- In₃Y₂N₅ (I4/mmm, no. 139): DFT (PBEsol) minimum optical phonon frequency ω_min at the Γ point (imaginary modes negative) 84.18 cm⁻¹
- ZnCdGeO₄ (Imma, no. 74): MACE-MPA-0 (machine-learned potential) minimum optical phonon frequency ω_min at the Γ point (imaginary modes negative) 61.35 cm⁻¹
- β-Ge3N4 (P63/m), started as P63/m: DFT (PBE) minimum optical phonon frequency ω_min at the Γ point (imaginary modes negative) 105.4 cm⁻¹, relative permittivity εr (electronic contribution, averaged over directions) 5.205, n∞ (orientational average) 2.282; vs measured: Ge3N4 (Fd-3m): refractive index = 2.4 (Brillouin scattering combined with laser ultrasonics)
- 1T-HfS2 (P-3m1), +1.6% biaxial strain in the (0001) plane, other dimensions held: PBE+D3(BJ) minimum optical phonon frequency ω_min at the Γ point (imaginary modes negative) 147.4 cm⁻¹, relative permittivity εr (electronic contribution, averaged over directions) 8.528, n∞ (orientational average) 2.920; vs measured: unstrained HfS2 (P-3m1): electronic permittivity = 6.2 (in the basal plane), refractive index = 2.49